Simulation summary

crystal	space group	system	experimental value	functional	remark	result
AgCuCl₂	P3m1, #156	at a pressure of 4 GPa	-	PBE+D4	doubtful: it relaxed to a cell whose proportions differ from the given one's by over 8%	volume per atom 19.8 Å³/atom
MoS₂	-	2D sheet, both in-plane lattice constants changed by -1.2%	-	HSE06@PBE	-	EA 3.60 eV
Zintl phase NaTl	-	-	formation enthalpy = -37.65 kJ/mol (quoted from Kubaschewski)	r2SCAN+SOC	-	E_form -0.21 eV/atom
HfW2TiSi4	Pm	-	-	DFT (PBE)	-	calculated bandgap 0.00 eV
2H-SnS₂	P3̄m1, #164	at a pressure of 3 GPa	SnS2 (CdI2 type (C6), P-3m1) at ambient pressure: a = 3.645 Å; SnS2 (hexagonal, P-3m1) at ambient pressure: density = 4.5 g/cm³	PBE+D3(BJ)	-	lattice parameter along the a axis 3.632 angstrom; length of lattice vector c 5.480 angstrom; ρ 4.850 g/cc; average distance from each atom to its closest neighbor 2.564 angstrom; minimum first-shell distance around Sn 2.564 angstrom; maximum distance from Sn to its first-shell neighbors 2.564 angstrom
CdZrTa₂O₈	Cm, #8	-	-	TPSS	doubtful: it includes the strain energy of another functional's geometry	E_form -2.64 eV/atom
Ta2NbW3	Cmmm	-	-	DFT (r2SCAN)	-	E_form -0.05 eV/atom
MoAsBr	R3m, #160	at a pressure of 1 GPa	-	GW (G₀W₀@PBE)	-	calculated bandgap 0.65 eV
Cd₅S₂Se₂Te	I4mm, #107	-	-	PET-MAD-S 1.6 (machine-learned potential)	-	c44 26.00 GPa; VRH Poisson's ratio 0.301; polycrystalline longitudinal sound velocity 3.759 km s⁻¹; transverse elastic wave velocity in the polycrystal 2.007 km s⁻¹; θD from elastic constants 234.1 K
Ge6Sn2Se7Te	Pm	-	-	PET-OMAD-S (machine-learned potential)	-	lowest optical phonon frequency at Γ (imaginary shown as negative) 51.59 cm-1
BeGa₂O₄	P2₁/m, #11	under biaxial strain of +2.4% in the (001) plane	-	WC	-	volume per atom 11.7 Å³/atom
Li₅NCl₂	R3̄m, #166	uniaxial strain ∥ [11̄00]: +1.5%, transverse dimensions constant	-	DFT (PBEsol)	-	εs 10.6